Simulation summary

PET-MAD-S 1.6 (machine-learned potential) gives rhombohedral Pb2SeTe(11-20) (R-3m, No. 166) (6.8 Å thick layer) a surface energy of 0.53 J/m².

DFT (PBE) predicts that trigonal La2YLuO6(11-20) (P3m1, No. 156) (7.6 Å thick layer) has an ionization potential of 4.16 eV.

PET-OMAD-S (machine-learned potential) predicts that cubic LiAg2Cd(110) (Fm-3m, No. 225) (6.9 Å thick layer) has a surface energy of 0.84 J/m².

DFT (PBEsol) gives rhombohedral Al2PAs (R3m, No. 160) ((0001) biaxial strain ε = -1% (a {111} plane of the underlying cubic structure)) a lattice constant a of 3.902 Å and a lattice constant c of 19.43 Å.

DFT-LDA predicts that monoclinic Sc5AlN6(100) (C2/m, No. 12) (13.4 Å thick layer) has an electron affinity of 3.72 eV.

PBE+rVV10L gives monoclinic In2AlGaS2Se2 (Pm, No. 6) a hole mass (harmonic mean over directions) of 0.290 m_e.

DFT (r2SCAN) predicts that tetragonal CrTi3ZrN5(110) (I4mm, No. 107) (8.6 Å thick layer) has a density of states within about 0.2 eV of the Fermi level of 0.326 states/eV per atom, a spin polarisation near the Fermi level of -6.11 % and a largest spin moment on one atom of 2.680 μB.

Experimentally, InP (phase not stated) has an ionisation energy of 5.69 eV (photothreshold). r²SCAN+rVV10 gives wurtzite InP(10-10) (P63mc, No. 186) (14.6 Å thick layer) an ionization potential of 5.40 eV.

DFT (PBEsol) gives a sheet of ZrSeTe (P3m1) (1 layer) (remark: doubtful) a work function of 5.02 eV.

DFT (PBEsol) predicts that S(As) in rhombohedral Al4P3As (R3m, No. 160) (site fraction 1/4) has a lattice constant a of 3.892 Å, a lattice constant c of 38.14 Å, a mean distance from the doped site to its 4 nearest neighbours of 2.441 Å and a change in volume per atom of -1.234 %.

DFT (PBE) predicts that rhombohedral NaHFCl(11-20) (R3m, No. 160) (4.1 Å thick layer) has an ionization potential of 7.47 eV.

Measurements on undoped LaOI (P4/nmm) find an optical gap of 4.82 eV (powder, diffuse reflectance edge). PBE+D3(BJ) predicts that v(La)^{0} in tetragonal LaOI (P4/nmm, No. 129) (periodic cell with 24 atoms) has a calculated widest gap near the Fermi level of 3.754 eV and a calculated gap between filled and empty levels of 0.000 eV.

DFT (PBE) predicts that the (100) surface of In3Al2As2Sb3 (Imm2) (6.7 Å film) has an electron affinity of 4.61 eV.

DFT (PBEsol) gives Si(As) in rhombohedral CdGePAs (R3m, No. 160) (site fraction 1/7) a density of states within about 0.4 eV of the Fermi level of 0.367 states/eV per atom.

DFT (PBE) predicts that Sb(i)^{0} in cubic GaSb (periodic cell with 32 atoms) has a largest shift of a host atom of 2.128 Å.

DFT (PBE) predicts that v(In)^{0} (4-fold site) in rhombohedral In2CS (R3m, No. 160) (periodic cell with 28 atoms) has a largest shift of a host atom of 0.387 Å.

Experiment gives K2TiCl6 (Fm-3m) a = 9.792 Å (diffraction) and a density of 2.4 g/cm³ (298 K). DFT (r2SCAN) predicts that vacancy-ordered double perovskite K2TiCl6 has a lattice constant a of 9.793 Å, a density of 2.396 g/cm³, a mean distance to the nearest neighbour of 2.594 Å and a mean distance from K to its 12 nearest neighbours of 3.464 Å.

PBE+D3 predicts that Bi(Se) in hexagonal InGaSeTe (P-6m2, No. 187) (12.5% Bi doping) (remark: doubtful: the moment doesn't fit the electron count, so bands are partly filled on this k-mesh) has a net spin moment of the cell of 0.774 μB and a largest spin moment on one atom of 0.196 μB.

rev-vdW-DF2 gives a nanosheet of rhombohedral BN (thickness of 2 layers) a mean distance to the nearest neighbour of 1.450 Å, a height between the outermost atoms of 3.300 Å and a mean spacing of the layers of 3.300 Å.

HSE06@PBE predicts that a nanosheet of monoclinic Sb4Se3Te3 (Cm, No. 8) (1 ML) has a calculated smallest direct gap of 1.286 eV.

DFT (PBE) gives the (100) surface of KLaHf2O6 (I-42m) (8.5 Å film) a calculated band gap of 3.62 eV.

PET-OMat-S (machine-learned potential) gives the (100) surface of marcasite-type RuSb2 (Pnnm) (15.0 Å film) a surface energy of 1.56 J/m².

DFT (r2SCAN) gives trigonal CdZnSe2(11-20) (P3m1, No. 156) (8.3 Å thick layer) a mean distance to the nearest neighbour of 2.463 Å, a distance between the film's outermost nuclei of 6.932 Å and a shortest distance between two atoms of 2.377 Å.

SevenNet-l3i5 (machine-learned potential) predicts that the (110) surface of thortveitite-type In2Ge2O7 (C2/m) (5.3 Å film) has a surface energy of 0.80 J/m².